DFT results

Formula, Symmetry, Method, Result, lab value
cesium silver zirconium telluride (Cs2Ag2ZrTe4), C222, HSE06 hybrid DFT, computed least direct gap 2.41 eV; computed band gap with spin-orbit coupling 2.09 eV; density 5.25 g/cm³; energy above competing phases -53 meV/atom, -
stannite-type Cu2HgSnS4, -, HSE06 hybrid DFT, computed least direct gap 0.71 eV; computed band gap with spin-orbit coupling 0.71 eV, "optical gap = 0.9 eV (at an unstated temperature), band gap = 0.83 eV (powder, UV/Vis/NIR diffuse reflectance)"
ordered KMg0.5Zn0.5F3, P4/mmm, HSE06 hybrid DFT, computed least direct gap 8.21 eV, -
CaLa2TiO6, P21/c, HSE06 hybrid DFT, computed least direct gap 5.09 eV; density 5.68 g/cm³; energy above competing phases 23 meV/atom, -